DFT results

1. YGdN₂ (P6̄m2): GGA-PBEsol ΔEf -1.66 eV atom⁻¹
2. BiCuMgBr (P4/mmm): GGA-PBE ΔEf -0.13 eV atom⁻¹
3. Zn₅Mg₃Te₈ (Pmm2), Pmm2 ordered phase, 58% dissimilar pairs: r²SCAN ΔEf -0.74 eV atom⁻¹
4. L12 SnPt₃ (Pm3̄m): r²SCAN ΔEf -0.39 eV atom⁻¹; vs observed: formation enthalpy = -200 kJ/mol, or -0.52 eV per atom (give or take 0.022, at 298 K, by direct calorimetry)